First-principles data

Q: What does r²SCAN give for CaZnNI (Pmma)?
A: The density ρ is 4.01 g/cm^3 and the atomization energy per atom is 3.38 eV/atom.

Task: estimate the HSE06 result for WTeO6 (R-3).
Answer: calculated E_gap 3.47 eV

Q: What does r²SCAN give for γ-Ag3SI?
A: The optical dielectric constant is 7.38, the minimum optical phonon frequency at q = 0 is 34 cm^-1, the max. Gamma-point phonon frequency (incl. LO/TO splitting) is 262 cm^-1 and the average frequency of the IR-active modes is 61 cm^-1.

Task: estimate the HSE06 result for CsInW2O8 (P-3).
Answer: calculated smallest direct gap 6.38 eV

Q: What does HSE06 give for YTiO3F (C2/m)?
A: The calculated E_gap is 5.27 eV.

Q: What does HSE06 give for Bi3SCl7 (P3m1)?
A: The calculated smallest direct gap is 3.62 eV.

Task: estimate the r2SCAN+rVV10 result for CsYSe4 (P4/nbm).
Answer: largest Brillouin scattering figure of merit n⁷p²/ρv 1374 10⁻⁹ m² s/kg, pressure dependence of the mean index of refraction d⟨n⟩/dP 29.29 10⁻³ per GPa, maximum stress-optic constant C 42.15 per TPa and largest longitudinal-mode acousto-optic figure of merit 88.39 10⁻¹⁵ s³/kg

Task: estimate the a calculation of effective masses (r2SCAN on HSE06's structure, without spin-orbit coupling) result for zircon-type ScAsO4.
Answer: smallest principal effective mass of holes 2.12 m₀, hole effective mass in the heaviest direction 6.23 m₀, separation ΔE between the top valence band and the next lower band at the hole band edge 0.40 eV, smallest splitting between the lowest and next conduction bands near the conduction band minimum 0.77 eV and smallest energy separation to the next band among states near the valence band maximum 0.07 eV

Q: What does phonons alone in r2SCAN, at 300 K give for CoNiSi4 (R-3m)?
A: The electronic mean free path ℓ at T = 300 K calculated with r²SCAN is 23.1 nm.

Task: estimate the GGA-PBEsol result for Mg2Ir3Ge (Cmmm).
Answer: λep⟨(ħω)²⟩ 39 meV² and electron-phonon-coupling-weighted log-average phonon energy 15.0 meV

Task: estimate the phonons alone in r2SCAN, at 300 K result for A15 V3Ir (Pm-3n).
Answer: electronic mean free path ℓ at T = 300 K calculated with r²SCAN 8.4 nm

Task: estimate the r²SCAN result for Ti4TaMo2In (P4/mmm) (treated as non-magnetic).
Answer: density ρ 8.26 g/cm^3, atomization energy per atom 5.17 eV/atom and density of states at the Fermi level 1.156 per eV per atom

Task: estimate the rev-vdW-DF2 result for SnI2Cl6 (Imm2).
Answer: net magnetization 0.00 μB per atom

Q: What does r²SCAN give for CsCl-type TmCd (Pm-3m)?
A: The density ρ is 9.46 g/cm^3, the E_compound − E_competing phases is -65 meV/atom and the density of states at the Fermi level is 0.68 per eV per atom.

Task: estimate the r2SCAN+D4 result for 2H-MoSe2.
Answer: smallest energy separation to the next band among states near the valence band maximum 0.29 eV, smallest principal effective mass of holes 0.91 m₀, hole effective mass in the heaviest direction 1.34 m₀, separation ΔE between the top valence band and the next lower band at the hole band edge 0.70 eV and hole effective mass averaged in the layer plane 1.34 m₀
Experimentally, MoSe2 (P63/mmc) has a hole mass of 0.6 m_e (monolayer, 80 K, micro-ARPES).

Q: What does r²SCAN give for K2B12H3Br9 (R3)?
A: The net magnetization is 0.00 μB per atom.